Computed values

hexagonal SnLi8O6 (P63cm) by MACE-MPA-0+D3(BJ) (machine-learned potential) -> volume 9.9 Å³ per atom [experiment: SnLi8O6 (R-3): volume = 8.77 Å³/atom (diffraction)]
α-GaN by LDA -> volume 11.2 Å³ per atom [experiment: volume = 11.52 Å³/atom (diffraction)]